Task: estimate the r2SCAN+rVV10 result for a Cu$_{2}$Mg$_{2}$Hg$_{3}$CdGa$_{2}$Te$_{10}$(10$\bar{1}$) slab (space group C2).
Answer: specific surface energy 0.38 J m⁻²

Q: What does DFT (r2SCAN) give for Gd$_{3}$ScO$_{6}$ (space group P2$_{1}$/c) (remark: without LO-TO splitting)?
A: The highest optical phonon frequency at Γ is 640 cm-1.

Q: What does phonons alone in PBEsol, with the spins held in order, at 300 K give for FeCoNiCu (space group Pmmm)?
A: The intrinsic (phonon-limited) resistivity ρ at room temperature is 2.95 uOhm cm and the phonon-limited electron MFP at room temperature is 48.3 nm.

Q: What does Boltzmann equation in PET-MAD, on a structure that the potential relaxed and DFT didn't give for Cs4HfSnCl12 (space group P4/mmm) (temperature: 300)?
A: The MLIP-BTE average phonon linewidth normalized by frequency at room temperature is 9.00 %.

Q: What does DFT (r2SCAN) give for GaCrO$_{3}$ (space group R3c)?
A: The incompressibility is 235 GPa.

Q: What does r2SCAN+U give for CsCuO (space group I4$_{1}$/acd)?
A: The mass density is 4.84 g/cm³ and the energy above the convex hull of competing phases is 41 meV/atom.

Q: What does DFT (r2SCAN) give for Mg$_{49}$Ge$_{17}$Bi$_{6}$Sb$_{4}$ (space group F$\bar{4}$3m)?
A: The mass density is 3.75 g/cm³, the energy above the convex hull of competing phases is 35 meV/atom and the atomization energy per atom is 2.62 eV atom⁻¹.

Q: What does isotropic Eliashberg theory in r2SCAN give for Co2Be9Al (space group P-4m2)?
A: The superconducting critical temperature T$_{c}$ (isotropic Migdal–Eliashberg, r2SCAN) is 0.0 K.

Q: What does DFT (r2SCAN) give for AgGaGeSiP$_{4}$ (space group I$\bar{4}$)?
A: The atomic volume is 20.1 Å³ per atom.

Q: What does hybrid DFT (HSE06) give for AgCuO$_{3}$ (space group Cc)?
A: The magnetic moment is 0.00 μ_B/atom.

Task: estimate the r2SCAN+rVV10 result for RbRhTe$_{2}$ (space group P$\bar{3}$m1).
Answer: atomic volume 29.2 Å³ per atom

Q: What does r2SCAN+U give for geikielite (magnesium titanium trioxide)?
A: The magnetic moment is 0.00 μ_B/atom.

Task: estimate the Boltzmann equation in PET-MAD, on a structure that the potential relaxed and DFT didn't result for InGaO$_{3}$ (space group P6$_{3}$/mmc) (temperature: 300).
Answer: MLIP-BTE ⟨κ$_{lat}$⟩ at room temperature 22.57 W/m·K, κ$_{L}$ along the highest-κ$_{L}$ direction (BTE, MLIP, 300 K) 24.62 W/m·K, lattice thermal conductivity along the least conductive direction at room temperature (BTE, machine-learned potential) 18.47 W/m·K, ratio of largest to smallest principal lattice thermal conductivity at room temperature from the phonon Boltzmann equation with a machine-learnt potential 1.33, mean lattice contribution to the thermal conductivity at room temperature with all elements monoisotopic (Boltzmann equation, machine-learnt potential) 22.70 W/m·K and MLIP-BTE average phonon linewidth normalized by frequency at room temperature 1.52 %

Task: estimate the r2SCAN+rVV10 result for Zn$_{2}$SnS$_{2}$Cl$_{4}$ (space group P4$_{2}$/nmc).
Answer: calculated E$_{gap}$ 1.97 eV

Task: estimate the r2SCAN+rVV10 result for LiZnPSe$_{4}$ (space group I$\bar{4}$).
Answer: mass density 4.09 g/cm³, energy above the convex hull of competing phases 23 meV/atom and atomization energy per atom 3.12 eV atom⁻¹

Task: estimate the r2SCAN+U result for Mo$_{2}$Si$_{2}$O$_{7}$ (space group P$\bar{3}$1m).
Answer: shear modulus 49 GPa and Young's modulus E 132 GPa

Task: estimate the Boltzmann equation in PET-MAD, on a structure that the potential relaxed and DFT didn't result for BaGe$_{2}$As$_{2}$ (space group P4$_{2}$mc) (temperature: 300).
Answer: proportion of lattice thermal conductivity due to interband phonon tunnelling at room temperature (Boltzmann transport, machine-learned interatomic potential) 9.00 %, relative weight of the four-phonon channel in the scattering of phonons that carry heat, from MLIP-based Boltzmann transport at room temperature 9.8 %, phonon mean free path at 50% cumulative lattice thermal conductivity at room temperature (BTE, machine-learning potential) 33.0 nm, lattice thermal conductivity κ$_{a}$ at room temperature (Boltzmann transport, ML potential) 1.45 W/m·K, lattice thermal conductivity κ$_{b}$ at room temperature from BTE calculations with an ML potential 1.45 W/m·K and phonon thermal conductivity along the c axis at room temperature from the BTE with an ML potential 1.51 W/m·K

Task: estimate the DFT (r2SCAN) result for La$_{5}$Ru$_{4}$P$_{4}$O$_{6}$ (space group I4/mmm).
Answer: E$_{f}$ -2.43 eV atom⁻¹

Task: estimate the r2SCAN+rVV10 result for RaHfTe$_{3}$ (space group Pnma).
Answer: atomic volume 35.0 Å³ per atom

Task: estimate the DFT (r2SCAN) result for B3AsSe2 (space group P-3m1) (carriers: holes, per-atom: 0.1).
Answer: r2SCAN T$_{c}$ for p-type doping of 0.1 holes per atom 3.6 K, r2SCAN-based critical temperature for superconductivity in anisotropic theory under p-type doping of 0.1 holes per atom 5.8 K, electron-phonon coupling strength calculated with r2SCAN at a hole concentration of 0.1 per atom 0.48 and ω$_{log}$ (r2SCAN, 0.1 holes/atom) 38.6 meV

Q: What does r2SCAN+U give for Tl$_{2}$CoMnO$_{6}$ (space group P2$_{1}$/c)?
A: The incompressibility is 174 GPa.

Task: estimate the DFT (r2SCAN) result for PbMnVO$_{5}$ (space group Pbam).
Answer: calculated smallest direct gap 0.97 eV and calculated E$_{g}$ (with SOC) 0.94 eV

Q: What does r2SCAN+U give for VSbO$_{4}$ (vanadium antimonate) (space group I4$_{1}$md)?
A: The E$_{f}$ is -2.09 eV atom⁻¹.

Q: What does DFT (r2SCAN) give for Fe$_{13}$Ga$_{3}$ (space group Amm2)?
A: The mass density is 8.02 g/cm³, the energy above the convex hull of competing phases is 15 meV/atom, the atomization energy per atom is 4.41 eV atom⁻¹ and the electronic DOS g(E$_{F}$) is 0.57 per eV per atom.

Q: What does DFT (r2SCAN) give for TbTa$_{4}$Fe$_{10}$Al$_{5}$ (space group I4/mmm) (remark: 4f moments left out)?
A: The magnetic moment is 0.00 μ_B/atom.

Q: What does HSE06+D3 give for AuAlSnTe4 (space group C2)?
A: The calculated smallest direct gap is 0.66 eV, the mass density is 6.62 g/cm³ and the energy above the convex hull of competing phases is 89 meV/atom.

Q: What does DFT (r2SCAN) give for YBeC$_{5}$ (space group Amm2)?
A: The E$_{f}$ is 0.02 eV atom⁻¹.

Task: estimate the DFT (r2SCAN) result for a L10 CoNi(201) slab (space group P4/mmm).
Answer: specific surface energy 2.52 J m⁻²

Q: What does anisotropic Eliashberg theory in r2SCAN give for ScNb$_{4}$MoB$_{12}$ (space group P6/mmm) (spin-orbit: if heavy)?
A: The anisotropic Migdal–Eliashberg critical temperature T$_{c}$ (r²SCAN, SOC-corrected where applicable) is 21.7 K.

In the lab, BaAg2SiS4 (I-42m) shows a smallest direct gap of 2.7 eV (powder, diffuse reflectance).
Task: estimate the hybrid DFT (HSE06) result for BaAg$_{2}$SiS$_{4}$ (space group I$\bar{4}$2m).
Answer: calculated smallest direct gap 2.58 eV

Task: estimate the DFT (r2SCAN) result for Sn3O4 (space group P42/mbc).
Answer: atomic volume 16.7 Å³ per atom

Task: estimate the DFT (r2SCAN) result for SrPb$_{2}$Sn$_{2}$ (space group Cmcm).
Answer: incompressibility 41 GPa